DFT results

Experiment gives Ni2MnIn (Fm-3m) a volume of 13.96 Å³/atom (diffraction). With SevenNet-0 (machine-learned potential), we obtain for Ni2MnIn (space group Pm-3m) a cell volume per atom of 14.0 Å³ per atom.
With SevenNet-0 (machine-learned potential), we obtain for NbTiN2 (niobium titanium nitride) (space group P4/mmm, No. 123) (on the lattice of HfTiN2) a bulk modulus of 262 GPa.
Calculations on L12 TiRh3 with GGA-PBEsol (remark: without LO-TO splitting) yield a highest Γ-point phonon frequency of 224 cm-1.
Measurements on HfNi (Cmcm) find a = 3.202, b = 9.758, c = 4.095 Å (polycrystal, 295 K, X-ray diffraction, on the paper's own axes). Calculations on B33 HfNi with r²SCAN yield a ρ_calc of 12.40 g/cm^3, a mean nearest-neighbor separation of 2.621 Å, a lattice parameter a of 3.209 Å, a unit cell dimension b of 9.804 Å, a cell length c of 4.038 Å and an average distance from the Hf site to its 7 nearest neighbors of 2.669 Å.
Calculations on a sheet of NbWS4 (+2.4% biaxial strain in its plane) with r²SCAN yield an electronic density of states near the Fermi level (within about 0.2 eV) of 0.361 states/eV per atom, an energy difference ΔE with respect to the unstrained lattice of 18.32 meV atom⁻¹ and a mean normal membrane stress (tension positive) of 3.719 N/m.
When unstrained Cu3NbS4 (P-43m) is measured, the volume is 20.80 Å³/atom (294 K, diffraction). With GGA-PBEsol, we obtain for sulvanite Cu3NbS4 (+2% uniaxial strain along [001]) a cell volume per atom of 20.4 Å³ per atom.
Calculations on ilmenite-type ZnGeO3 (space group R-3) (+1% uniaxial strain along [1-100]) with GGA-PBE yield a CBM effective mass of 0.21 m₀.
Calculations on As4 Br4 P2 Pb3 (space group P3m1, No. 156) (on the lattice of Pb3P2As4I4) with rev-vdW-DF2 yield a calculated electronic band gap of 0.00 eV.
Calculations on Cu5NiSn2 (space group Amm2) (-2% biaxial strain in the (010) plane) with r²SCAN yield a calculated electronic band gap of 0.00 eV.
With LDA, we obtain for Mg2SiGeO6 (space group R3) (+1% biaxial strain in the (0001) plane) a cell volume per atom of 9.2 Å³ per atom.
With LDA, we obtain for ordered Sn0.5Si0.5O2 (space group C2, No. 5) (-0.8% uniaxial strain along [010]) (remark: doubtful) a direction-averaged hole mass mh (harmonic mean) of 4.746 m₀.
With LDA, we obtain for S2 Sc2 Se1 (space group I-4m2, No. 119) (at 3 GPa) a lattice parameter a of 3.715 Å, a cell length c of 15.90 Å, a ρ_calc of 3.525 g/cm^3, a mean nearest-neighbor separation of 2.449 Å, a minimum distance from Se to its nearest neighbors of 2.627 Å and a d_max from Se to its first coordination shell of 2.627 Å.
Calculations on ordered Ta0.5Nb0.5N (space group P-6m2, No. 187) with PET-OMAD-S (machine-learned potential) yield a lowest optical phonon frequency at Γ (imaginary shown as negative) of 168.3 cm-1.
With LDA, we obtain for ordered ZnS0.8Se0.2 (space group R3m, No. 160) a CBM effective mass of 0.17 m₀.
Calculations on IrPtSi2 (iridium platinum silicide) (space group P2_1/m, No. 11) (-1.5% biaxial strain in the (001) plane) with PET-OMAD-S (machine-learned potential) yield an energy difference ΔE with respect to the unstrained lattice of 7.190 meV atom⁻¹ and a mean in-plane stress σ∥ (positive = tensile) of -5.486 GPa.
Calculations on Ga3PAs2 (space group Pmm2) (+3% biaxial strain in the (100) plane) with HSE06@PBE yield a calculated Eg^dir of 1.090 eV.
As measured, GaAs (F-43m) has a band gap of 1.43 eV (bulk). With r²SCAN, we obtain for GaAs (gallium arsenide) a calculated Eg^dir of 0.961 eV.
With TPSS, we obtain for 2H-VSe2 (space group P6_3/mmc, No. 194) (remark: doubtful: it includes the strain energy of another functional's geometry) an E − E_1T of -17.13 meV atom⁻¹.
Experimentally, unstrained Mg1 N2 Si1 (wurtzite-derived orthorhombic, Pna21) has a highest zone-centre phonon of 1026 cm⁻¹ (powder, Raman). With PET-OMat-S+D3(BJ) (machine-learned potential), we obtain for Mg1 N2 Si1 (space group R3m, No. 160) (+3% biaxial strain in the (0001) plane) (remark: without LO-TO splitting) a highest Γ-point phonon frequency of 1012 cm-1.
With GGA-PBEsol, we obtain for ordered Hf0.5Zr0.5O2 (space group P-4m2, No. 115) (+0.8% uniaxial strain along [001]) a calculated electronic band gap of 4.25 eV.
With LDA, we obtain for hexagonal diamond (C) a lowest optical phonon frequency at Γ (imaginary shown as negative) of 528.5 cm-1.
Calculations on L12 PtNi3 (on the lattice of PtCu3) with r²SCAN yield an electronic density of states near the Fermi level (within about 0.2 eV) of 1.319 states/eV per atom, a Fermi-surface average of vF of 2.752 10⁵ m/s, a spin polarization near EF of -74.83 % and a maximum spin magnetic moment on a single atom of 0.920 μB.
Calculations on ZnCd5Te6 (zinc cadmium telluride) (space group P31m, No. 157) (+1% biaxial strain in the (0001) plane) with GGA-PBEsol yield a cell volume per atom of 33.5 Å³ per atom.
Calculations on GeY2Sb2Te7 (space group P3m1) (on the lattice of GeBi2Sb2Te7) with rev-vdW-DF2 yield a calculated electronic band gap of 0.50 eV.
Measurements on MgTe (F-43m) at ambient pressure find a band gap of 3.6 eV. With HSE06@PBE, we obtain for MgTe (magnesium telluride) (space group P6_3mc, No. 186) (at 1.5 GPa) a calculated Eg^dir of 3.304 eV.
With MACE-MPA-0 (machine-learned potential), we obtain for HfTi2C3 (hafnium titanium carbide) (space group P-3m1, No. 164) a bulk modulus of 253 GPa.
As measured, PtFe (chemically ordered) has an ordered moment of 2.8 μB (for Fe, neutron diffraction). With LDA, we obtain for PtFe intermetallic (space group Pm-3m, No. 221) (remark: not the ground state) an electronic density of states near the Fermi level (within about 0.2 eV) of 1.472 states/eV per atom, a Fermi-surface average of vF of 2.999 10⁵ m/s, a spin polarization near EF of -82.27 % and a maximum spin magnetic moment on a single atom of 2.891 μB.
With GGA-PBEsol, we obtain for B2 RuAl (space group Pm-3m) (+1.5% biaxial strain in the (111) plane, other dimensions held) a lowest optical phonon frequency at Γ (imaginary shown as negative) of 297.8 cm-1.
Calculations on an ultrathin sheet of Bi3 Sb1 Se6 with PW91 (remark: doubtful: it includes the strain energy of another functional's geometry) yield a formation energy of -0.33 eV per atom.
With LAK, we obtain for K3MoBr6 (potassium molybdenum bromide) (space group Fm-3m, No. 225) (remark: doubtful: the result may have an error that comes from the set-up or the analysis) a CBM effective mass of 1.01 m₀.
In the lab, YNbO4 (C2/c) at ambient pressure shows an optical gap of 4.1 eV (absorbance spectrum). Calculations on YNbO4 (yttrium niobium oxide) (space group Cmmm, No. 65) (at 1.5 GPa) with HSE06@PBE yield a calculated Eg^dir of 4.490 eV.
Calculations on SnC (tin carbide) (space group P6_3mc, No. 186) with LDA (remark: doubtful: it includes the strain energy of another functional's geometry) yield a formation energy of 0.84 eV per atom.